Compound	Space group	System	Functional	Remark	Bulk modulus K [GPa]	measured
B2 YZn	-	-	PET-OMAD-S (machine-learned potential)	-	59	bulk modulus = 62 GPa
InPt3	#221	at the lattice parameters of Ag3In	PBEsol	-	120	-
α-AlF3	R-3c	-	PBEsol	-	40	bulk modulus = 53.06 GPa (powder, 295 K, diamond-anvil X-ray diffraction)
zinc-blende ZnS	F-43m	-2% biaxial strain in the (001) plane	PBEsol	-	86	unstrained ZnS (zincblende, F-43m): bulk modulus = 77 GPa (low-temperature limit)
half-Heusler MgPdSb	-	-	PBEsol	-	90	-
GaN2Y	#115	-	PBEsol	-	137	-
KLuS2	#166	-	PBEsol	-	49	-
CHfTa	#156	-	PET-MAD-S 1.6 (machine-learned potential)	doubtful: the cell is unstable against strain in DFT	191	-
H2Hg	#136	-	PBEsol	-	14	-
body-centered cubic Nb	-	-	PBE	-	171	bulk modulus = 171.8 GPa (single crystal, from measured elastic constants)
2H-Ge	-	at p = 6 GPa	PBEsol	-	96	Ge (diamond, Fd-3m) at ambient pressure: bulk modulus = 77.2 GPa (298 K)
HfZrAlN3	I4mm	-	PET-OMAD-S (machine-learned potential)	-	241	-
In2Na	#194	-	PBEsol	-	28	-
α-Ca	-	-	LDA	-	19	bulk modulus = 18.4 GPa (fcc)
K3P	#225	-	PBEsol	-	17	-
Zr2RuSi	P63/mmc	-	PET-MAD-S 1.6 (machine-learned potential)	-	128	-
InAl2P2As	P3m1	-	GFN1-xTB (tight binding)	-	66	-
hexagonal Li3P	#194	(11-20) in-plane biaxial strain of +1.5%	PBEsol	-	37	Li3P (hexagonal Na3As-type, P63/mmc): bulk modulus = 30 GPa (powder, 300 K, XRD pressure-volume data)
rock-salt MgO	-	at p = 1.5 GPa	PBE	-	159	MgO (rocksalt, Fm-3m) at ambient pressure: bulk modulus = 161.6 GPa (single crystal, ultrasonic resonance)
Ag3Fe	#221	-	EAM (force field)	not the ground state	132	-
ordered K2Se0.25S0.75	#221	-	PET-OMAD-S (machine-learned potential)	-	19	-
cubic H2Lu	-	-	PBEsol	-	98	-
CInMg3	#221	-	PBEsol	-	65	-
alpha-AlLiO2	#166	(11-20) in-plane biaxial strain of -0.8%	PBEsol	-	156	-
α-Sn	-	-	PBEsol	-	42	bulk modulus = 42.5 GPa (semiconducting form)
Al2GaNP2	#119	-	PET-OMat-S+D3(BJ) (machine-learned potential)	-	106	-
CsCl-type TlY	-	-	PBEsol	-	61	-
Ta2TiCN2	P-6m2	-	PET-MAD-S 1.6 (machine-learned potential)	-	254	-
MoGeSi	I4mm	-	PBEsol	-	198	-
CaGaHSi	#156	(0001) in-plane biaxial strain of -3%	PBEsol	-	72	-
C3Hf2Ta	#164	-	PBEsol	-	285	-
Hg4SeTe3	P-4m2	-	Stillinger-Weber (force field)	-	44	-